Simulation summary

| compound | symmetry | system | functional | result | experiment |
|---|---|---|---|---|---|
| moschelite (HgI) | I4/mmm | at 3 GPa | LDA (VWN) | computed energy gap 0.68 eV | HgI (I4/mmm): band gap = 2.37 eV (at 300 K, by optical absorption, on a single crystal) |
| zinc-blende InP | - | -1% isotropic strain within the (001) plane | GGA-PBE | computed minimum direct energy gap 0.460 eV | unstrained InP (F-43m): band gap = 1.29 eV (298 K) |